DFT results

- La2AgCu in Pmc21, (110) surface, 11.0 Å film: BEEF-vdW calculated VBM–CBM gap 0.00 eV
- Hf2CoNi6(001) slab in C2/m, 17.8 Å film: optPBE-vdW calculated VBM–CBM gap 0.00 eV
- HgBiAs in R3m: HSE12s+SOC calculated VBM–CBM gap 0.00 eV
- CaRhSb2(11-20) slab in R3m, 6.4 Å film: DFT (PBEsol) calculated VBM–CBM gap 0.00 eV
- Ca2N2S(010) slab in C2/c, 7.7 Å film: DFT (LDA) calculated VBM–CBM gap 0.00 eV
- InGaSeTe in P3m1, sheet, 3 layers: HISS calculated VBM–CBM gap 0.96 eV
- PtAg8 in I4/mmm: hybrid DFT (HSE06) calculated VBM–CBM gap 0.00 eV
- Co6Ga5Ge in Cmmm: hybrid DFT (HSE06) calculated VBM–CBM gap 0.00 eV
- BiGaO3 in P21/c, (001) surface, 15.1 Å film: HISS+SOC calculated VBM–CBM gap 4.36 eV
- LiO(11-20) slab in P-6m2, 7.8 Å film: DFT (PBEsol) calculated VBM–CBM gap 1.18 eV [measured: bulk LiO (P63/mmc): optical gap 3.0 eV (powder, 295 K, UV/Vis diffuse reflectance)]
- ordered Al0.5In0.5S in Pmn21: hybrid DFT (HSE06) calculated VBM–CBM gap 2.48 eV
- InNiF6(10-10) slab in R-3, 4.4 Å film: hybrid DFT (HSE06) (remark: doubtful: the cells may be in different spin or electronic states, so their differences needn't come from the stated change) calculated VBM–CBM gap 3.14 eV